Rb3FeP2O8 (C2/m, #12) / DFT-HSE06 / calculated direct gap Eg^dir 3.44 eV
ScYSe3 (Cmcm, #63) / DFT-r2SCAN / bulk elastic modulus 75 GPa
SnHgCu2TeSe3 (Cm, #8) / DFT-HSE06 / calculated VBM–CBM gap 0.29 eV
cubic Rb2TeI6 / r2SCAN+rVV10 / splitting of the top two valence bands 0.00 eV
PbTe (I4/mmm) / r2SCAN+rVV10 / in-plane (ab) electron effective mass 3.1 m0 / electron effective mass me* along the c direction 0.099 m0 [measured: PbTe (halite, Fm-3m): electron mass = 0.21 m_e (density-of-states)]
CuHfP2 (P4/nmm, #129) / DFT-r2SCAN / R(450 nm) 48 % / R(550 nm) 50 % / R(633 nm) 54 % / R(650 nm) 55 %
NiVSi (P21/m, #11) / DFT-r2SCAN / average Bader charge of V 1.08 e / average Bader charge of Ni -0.68 e / average Bader charge of Si -0.40 e
C4H16ClI5N8S4 (P21/c) / r2SCAN+rVV10 / mean atomic volume 15.9 Å³/atom [measured: volume = 16.13 Å³/atom (130 K, diffraction)]
V2Ni6Ru (C2/m) / DFT-r2SCAN / ΔHf -0.15 eV/atom
Tl3BiSc2S6 (C2/m) / DFT-r2SCAN / electron effective mass along b 0.27 m0 / electron effective mass at 11° from [101] 0.33 m0 / electron effective mass at 3° from [10−1] 0.41 m0
RhOsCe2As2O2 (P-4m2, #115), 189Os Mössbauer resonance / DFT-r2SCAN / Os isomer shift relative to a ¹⁸⁹Ir source 0.71 mm/s
RhMoVTi (F-43m, #216) / DFT-r2SCAN / shear modulus 99.7 GPa / elastic modulus (E) 260 GPa / Poisson coefficient 0.31 / density 8.60 g/cm³ / bulk modulus (K) 224 GPa / universal anisotropic index 0.58
VZnO3 (P-1, #2) / r2SCAN+U / conduction-band density-of-states effective mass 9.2 m0 / conduction band effective density of states Nc at room temperature 7e+20 cm^-3 / energy separation to the next conduction band of the same spin 0.14 eV / exchange splitting between the conduction band minima of the two spin channels 0.62 eV / hole mass 6.6 m0 / mdh* 5.9 m0
V4GeC2 (Cmcm, #63) / DFT-r2SCAN / DOS(EF) 0.59 per eV per atom
AlAu2Pd5 (I4/mmm, #139) / DFT-r2SCAN / bulk elastic modulus 175 GPa
Rb2SbF5 (Cmcm, #63) / DFT-r2SCAN / splitting of the top two valence bands 0.03 eV
Pa2U2Se7 (Imm2) / DFT-r2SCAN / n(Pa 6d) per atom summed over filled states 2.4 / n(Pa 5f) per atom summed over filled states 1.8 / Pa 5f-band center vs. EF (occupied states) -1.39 eV / n(U 6d) per atom summed over filled states 2.2 / n(U 5f) per atom summed over filled states 3.1 / U 5f-band center vs. EF (occupied states) -0.57 eV
Sc2PtAl3 (P63/mmc) / DFT-r2SCAN / logarithmic volume derivative of the magnetic moment 1.08 / bulk modulus (K) 121 GPa
LaRh6Si4 (P-6m2) / DFT-r2SCAN / unscreened Drude plasma energy 3.42 eV / lowest unscreened intraband plasma energy over electric-field directions 3.22 eV / energy of the lowest plasmon mode 17.75 eV / total solar absorptance of an opaque surface 46 % / daylight transmittance of a 10 nm film 21 % / bandwidth of hyperbolic dispersion 0.00 eV
Ru5Ta2TiB2 (P4/mbm, #127) / DFT-r2SCAN / real part ε1 of the complex permittivity for 633 nm light 29 / imaginary permittivity ε″ at 633 nm 28
Y3Mg3CuGaAl (P-6) / DFT-r2SCAN / mean atomic volume 22.5 Å³/atom
BaAuZn (Immm) / DFT-r2SCAN / L* 82 / color coordinate a* 0.00 / colour coordinate b* 5 / CIELAB chroma C* 5
In2Mg2Sr (I4/mmm, #139) / DFT-r2SCAN / R(450 nm) 44 % / R(550 nm) 60 % / R(633 nm) 67 % / R(650 nm) 67 %
Sn4RhMn (I422, #97) / DFT-r2SCAN / C11 166 GPa / C12 38.4 GPa / C13 50.7 GPa / C33 161 GPa / C44 40.1 GPa / C66 58.0 GPa